Calculated properties

[a hybrid's calculation of manganese's light (HSE06 ΔSCF on r2SCAN+U's structure, scaled to measurement)] BaCaGaF₇ [P2/c]: Mn²⁺ photoluminescence (PL) energy = 2.382 eV